Computed values

rVV10 run on Y-Zn-Co compound Y2ZnCo3 (R-3m, no. 166) (remark: doubtful) finished: volume per atom = 16.4 Å³/atom
rVV10 run on In3Ga3SSe5 (Cm), +0.5% biaxial strain in the (001) plane finished: volume per atom = 27.9 Å³/atom
r²SCAN+D3(BJ) run on In3Ga4P6As (R3m, no. 160), biaxial ε∥ = -1.5%, (0001) plane finished: volume per atom = 22.1 Å³/atom
N12 run on In3Al3P2Sb4 (P3m1, no. 156) finished: volume per atom = 28.3 Å³/atom
GGA-PBEsol run on 4H-SiC, +1.6% [11-20] uniaxial strain finished: volume per atom = 10.4 Å³/atom [observed: unstrained SiC (R3m): volume = 10.35 Å³/atom (diffraction)]
HSE run on Sc-Zr-In compound Sc2ZrIn (P4/mmm, no. 123) finished: volume per atom = 23.2 Å³/atom
r²SCAN run on Ba4SeS2Te (Pmmm, no. 47), +0.5% [001] uniaxial strain finished: volume per atom = 37.0 Å³/atom
LDA run on Sc2GeSe4 (R-3m, no. 166) finished: volume per atom = 24.0 Å³/atom
OFR2 run on Y-Cu-Pt compound Y2CuPt (Fm-3m, no. 225) finished: volume per atom = 20.4 Å³/atom
rVV10 run on Hf2Se3Te (Cm, no. 8), pressure: 8 GPa finished: volume per atom = 23.4 Å³/atom
HSE run on indium gallium arsenide (In2GaAs3) (P3m1, no. 156) finished: volume per atom = 26.6 Å³/atom
GGA-PBEsol run on calcium rhodium thallium germanide (CaRh2TlGe) (I4mm, no. 107), pressure: 5 GPa finished: volume per atom = 18.8 Å³/atom